Calculations on ordered Ta$_{0.5}$Nb$_{0.5}$C (space group #123) with DFT (PBEsol) yield a density of 11.26 g/cm³, a mean distance to the nearest neighbour of 2.223 Å, a mean distance from Ta to its 6 nearest neighbours of 2.223 Å and a mean distance from Nb to its 6 nearest neighbours of 2.223 Å.
With DFT (PBEsol), we obtain for a wurtzite Si$_{0.5}$Ge$_{0.5}$(11$\bar{2}$0) slab (space group #186) (film thickness: 9.8 Å, termination: H) an electron affinity of 3.3 eV.
Calculations on ordered Ge$_{0.5}$Si$_{0.5}$O$_2$ (space group #65) with AM05 yield a calculated widest gap near the Fermi level of 2.440 eV and a calculated gap between filled and empty levels of 2.440 eV.
With revTPSS, we obtain for neutral O in an interstitial position (O$_{i}$) in Al$_9$BaFe$_2$ (space group #191) (24-atom host supercell) a density of states within about 0.4 eV of the Fermi level of 0.453 states/eV per atom.
Calculations on the neutral B vacancy (V$_{B}$) in a sheet of BN (with +1.6% equibiaxial in-plane strain applied to a 32-atom cell) with optB88-vdW yield an electron affinity of 6.0 eV.
Calculations on Al substituting for Li (Al$_{Li}$) in AuCuLi (space group #74) (with 8.33% aluminum) with AM05 yield a density of states within about 0.4 eV of the Fermi level of 0.299 states/eV per atom.
Calculations on a sheet of 1T-HfSe$_2$ (2 monolayers) with r2SCAN+rVV10 yield an electron affinity of 5.1 eV.
Calculations on neutral Li in an interstitial position (Li$_{i}$) in Al$_2$FeO$_4$ spinel (28-atom host supercell) with DFT (PBEsol) (remark: doubtful) yield a density of states within about 0.4 eV of the Fermi level of 0.391 states/eV per atom.
With DFT-LDA, we obtain for neutral C in an interstitial position (C$_{i}$) in face-centered cubic Al (36-atom host supercell) a density of states within about 0.4 eV of the Fermi level of 0.408 states/eV per atom.
With r2SCANh, we obtain for an AgKS$_4$Sb$_2$(100) slab (space group #5) (17.1 Å thick) an electron affinity of 3.4 eV.
Calculations on Hf3Zr2N5 (space group C2/m) with DFT (PBE) yield a calculated band gap of 0.0 eV.
With RPBE, we obtain for TiIn3O6 (space group R3) a largest spin moment on one atom of 0.345 μB.
Calculations on the (100) surface of HfO2 (space group P42/nmc) (7.1 Å film) with MACE-MPA-0 (machine-learned potential) yield a surface energy of 1.0 J/m2.
Experimentally, Fe (Im-3m) has a volume of 11.84 Å³/atom (diffraction). With DFT (PBE), we obtain for bcc Fe a volume of 11 Å³/atom.
Experiment gives CdTe (cubic, F-43m) an electron affinity of 4.28 eV. With PBE+D3(BJ), we obtain for a hexagonal CdTe(10$\bar{1}$0) slab (15.9 Å thick) an electron affinity of 4.0 eV.
With DFT (PBEsol), we obtain for a L10 CuNi(110) slab (space group #123) (12.2 Å thick) a surface energy of 2.3 J/m2.
With PET-MAD-S 1.6+D3(BJ) (machine-learned potential), we obtain for a sheet of Bi$_3$S$_3$SbTe$_3$ (space group #6) (2 monolayers) a cleavage energy of 0.3 J/m2.
With DFT (PBE), we obtain for an ordered ZnS$_{0.4}$Se$_{0.4}$Te$_{0.2}$(11$\bar{2}$0) slab (space group #160) (7.9 Å thick) an ionization potential of 5.5 eV.
With PBEsol+D3, we obtain for the (100) surface of Hg5Se4Te (space group I-4m2) (8.8 Å film) an electron affinity of 4.6 eV.
With HSE06+D3(BJ), we obtain for vacancy-ordered double perovskite Cs$_2$I$_6$Sn a calculated smallest direct gap of 0.707 eV.
With PET-MAD-S 1.6 (machine-learned potential), we obtain for NbW$_2$ (space group #139) a volume of 17 Å³/atom.
Calculations on a 1T-Li$_2$MnO$_2$(0001) slab (5.2 Å thick) with DFT (PBEsol) (remark: doubtful) yield an electron affinity of 1.4 eV.
Calculations on Ge substituting for Si (Ge$_{Si}$) in N$_2$OSi$_2$ (space group #36) (1 of 12 replaced) with DFT (r2SCAN) yield a calculated widest gap near the Fermi level of 5.329 eV and a calculated gap between filled and empty levels of 5.329 eV.
With DFT (PBEsol), we obtain for the (100) surface of HfTiO4 (space group C2/m) (15.2 Å film) a surface energy of 1.0 J/m2.
With PBEsol+SOC, we obtain for an α-Zr(0001) slab (7.7 Å thick) a density of states within about 0.2 eV of the Fermi level of 1.667 states/eV per atom.
With DFT (r2SCAN), we obtain for a sheet of rhombohedral Cl$_3$Cr (2 monolayers) an ionization potential of 7.4 eV.
Calculations on a sheet of GeMoO3 with rVV10 yield a work function of 4.9 eV.
Calculations on B$_3$H$_3$K (space group #225) with r2SCAN0 yield a calculated band gap of 6.9 eV.
With SCAN, we obtain for Cl substituting for O (site 3 of 4) in YBa2Cu3O7 (space group Pmmm) (14.3% Cl) (remark: doubtful) a density of states within about 0.4 eV of the Fermi level of 0.321 states/eV per atom.
With DFT (r2SCAN), we obtain for a CNbTa(11$\bar{2}$0) slab (space group #156) (7.8 Å thick) a work function of 3.5 eV.
With DFT (PBE), we obtain for an ordered Cd$_{0.2}$Hg$_{0.8}$S(100) slab (space group #119) (8.5 Å thick) a surface energy of 0.2 J/m2.
With r2SCAN+D3(BJ), we obtain for a sheet of HfPt$_2$S$_6$ (space group #162) (1-layer slab) an ionization potential of 6.5 eV.